First-principles data

| Crystal | Space group | System | Method | Remark | Result | lab value |
|---|---|---|---|---|---|---|
| Sr2ZrSnO6 | I4/m | +0.75% biaxial strain in the (100) plane | PBEsol | - | energy relative to the unstrained cell 1.297 meV/atom; mean in-plane stress, positive in tension 2.260 GPa | - |
| ordered TiSi0.625Ge0.375 | P2/m | +1.5% equibiaxial strain in (001) | PBEsol | - | volume 15 Å³/atom | - |
| strontium silver copper oxide (Sr4AgCuO8) | C2/m | -4.5% equibiaxial strain in (001) | PBE | - | volume 13 Å³/atom | - |
| tungsten phosphide (W3P) | I-42m | - | PET-OMat-S (machine-learned potential) | - | volume 15 Å³/atom | - |
| lanthanum lutetium aluminum oxide (LaLuAl2O6) | P4/mmm | under 1.5 GPa | rSCAN | - | calculated band gap 3.7 eV | - |
| Cd6S3Se2Te | P4/mmm | under 2 GPa | PBE+D3(BJ) | doubtful | density of states within about 0.4 eV of the Fermi level 0.148 states/eV per atom | - |
| Co3Pd | Imm2 | spins alternating (100) planes | LDA | - | density of states within about 0.4 eV of the Fermi level 2.072 states/eV per atom; largest spin moment on one atom 1.504 μB | - |
| gallium scandium aluminum oxide (Ga2ScAlO6) | R3 | R3 site ordering, fraction of unlike pairs = 75% | r2SCAN | - | calculated band gap 4.7 eV | - |
| Al4HfZrC5 | R3m | -3% biaxial strain in the (11-20) plane | r2SCAN | - | density of states within about 0.4 eV of the Fermi level 0.139 states/eV per atom | - |
| cubic cesium cadmium chloride | - | - | r2SCAN | - | formation energy -1.8 eV/atom | CsCdCl3 (6-layer polytype, P63/mmc): formation enthalpy = -873 kJ/mol, or -1.81 eV/atom (powder, 298.1 K, solution calorimetry) |
| CuNi3In2 | P-6m2 | - | PBEsol | - | volume 15 Å³/atom | - |
| HfZr2TiN4 | Cccm | - | PET-MAD-S 1.6 (machine-learned potential) | - | bulk modulus 220 GPa | - |
| Ti3NbSi4 | Pmmm | - | TPSS | - | density of states within about 0.2 eV of the Fermi level 0.575 states/eV per atom | - |
| PbInNH2 | P-6m2 | - | HSE06 | - | calculated band gap 0.0 eV | - |
| CoPtNi4Cu2 | P3m1 | at 2.5 GPa | PBE | - | magnetic moment 0.5 μB/atom | - |
| Mn6Ni2CN | P4/mmm | - | PET-OMat-S (machine-learned potential) | - | elastic constant C44 36.16 GPa; Poisson's ratio (Hill average) 0.292; longitudinal speed of sound in a polycrystal 4.703 km/s; transverse speed of sound in a polycrystal 2.547 km/s; elastic Debye temperature 375.7 K | - |
| tetragonal Ru2Si3 | P-4c2 | -4.5% uniaxial strain along [001] | PBEsol | - | uniaxial stress, positive in tension -13.31 GPa | - |
| HfMn3Fe3SiGe5 | P2 | -0.8% equibiaxial strain in (100) | AM05 | - | magnetic moment 0.7 μB/atom | - |
| magnesium orthostannate | P-3m1 | - | PBE0 | - | calculated smallest direct gap 4.395 eV | - |
| scandium indium yttrium nitride (ScInYN3) | P-3m1 | - | RPBE | - | calculated smallest direct gap 1.016 eV | - |
| CuI | P4/nmm | -2% uniaxial strain along [110] | optB88-vdW | - | energy relative to the unstrained cell -0.272 meV/atom; uniaxial stress, positive in tension 0.143 GPa | - |
| intermetallic HgAl5 | P-6m2 | in the unit cell of HgGa5 | r2SCAN | - | density of states within about 0.2 eV of the Fermi level 0.442 states/eV per atom | - |
| titanium vanadium oxide (TiVO4) | P21/c | - | LDA | - | magnetic moment 0.2 μB/atom | - |
| awaruite (Ni3Fe) | - | under 5 GPa | MACE-MPA-0 (machine-learned potential) | - | lowest optical phonon at the zone centre (negative if imaginary) 205.1 cm⁻¹ | - |